At the PET-MAD-S 1.6 (machine-learned potential) level, ordered Al0.75Ga0.25P [P-43m] shows a volume of 20 Å³ per atom.

At the LDA level, C2Si3 [C2/m] shows a density of states within about 0.2 eV of the Fermi level of 0.123 states/eV per atom.

According to r2SCAN, BaSrZrNbO6 [F-43m] (remark: doubtful: it includes the strain energy of another functional's geometry) has an energy of formation of -3.3 eV per atom.

According to PBE, YInN2 [P4/mmm] has an energy relative to the P4/nmm order of 41.38 meV/atom.

At the PBEsol level, Mg3Sb2As2P2 [Cmm2] (+1% uniaxial deformation along [010], cell otherwise fixed) shows a density of states within about 0.2 eV of the Fermi level of 0.249 states/eV per atom, an energy relative to the unstrained cell of 0.430 meV/atom and a uniaxial stress, positive in tension of 0.623 GPa.

According to PBE0@PBE, Na2TaNbO6 [P4/mmm] has a calculated band gap of 4.3 eV.

According to PET-OMAD-S+D3(BJ) (machine-learned potential), HfPtSe4 [P2/m] has a lowest optical phonon at the zone centre (negative if imaginary) of -74.07 cm⁻¹.

According to HSE06@PBE, InGaO3 [R3c] has a calculated band gap of 3.3 eV. Experimentally, InGaO3 (β-Ga2O3 type, C2/m) has a band gap of 3.3 eV (approximate).

According to PBE+D3(BJ), orthorhombic MgGeN2 (under biaxial strain of -3% in the (001) plane, other dimensions fixed) has a calculated band gap of 3.1 eV. Measurements on MgGeN2 (Pna21) find a band gap of 4.28 eV (film, optical transmittance).

At the PBE+U level, an atomically thin sheet of MnBi2Se4 shows a net moment of 0.7 μB per atom.

At the HSE06 level, NaTaO3 [R3c] shows a calculated band gap of 4.3 eV. Measurements on NaTaO3 (orthorhombic, Pnma) find a band gap of 4.1 eV (direct).

According to r²SCAN+rVV10, Al3NSb2 [P3m1] (-1.2% equibiaxial strain in (0001)) has a density of states at the Fermi level of 0.183 states/eV per atom.

At the r2SCAN level, Tl2OsCl3Br3 [Fmm2] shows a net moment of 0.2 μB per atom.

According to r2SCAN, CdFeNb2O7 [Ima2] has a net moment of 0.0 μB per atom.

According to rSCAN, an atomically thin sheet of VWS2Se2 (in the unit cell of NbWS2Se2) has a density of states within about 0.2 eV of the Fermi level of 0.517 states/eV per atom.

According to PBEsol, LiNbCl6 [R-3] has a bulk modulus of 14 GPa.